Simulation summary

Tl2PbMnCl6 in P-1 by r²SCAN+U+rVV10 -> maximum sphere-projected spin moment 4.46 μ_B
MnAlGe in Cm by r²SCAN -> maximum sphere-projected spin moment 2.90 μ_B; vs lab value: MnAlGe (P4/nmm): ordered moment 1.4 μB (powder, for Mn, neutron diffraction)
Y3Fe4Al2 in P-1 by r²SCAN -> maximum sphere-projected spin moment 2.70 μ_B
LiCr3O8 in C2/m by r²SCAN+U -> maximum sphere-projected spin moment 2.33 μ_B
FeAgZn6 in P4/mmm by r²SCAN -> maximum sphere-projected spin moment 2.60 μ_B
MnPd9Bi2 in P4/mmm by r²SCAN -> maximum sphere-projected spin moment 4.27 μ_B
FeRu2Al3 in P4/mmm by r²SCAN -> maximum sphere-projected spin moment 2.56 μ_B
CrTi3S8 in R-3m by r²SCAN+rVV10 -> maximum sphere-projected spin moment 2.48 μ_B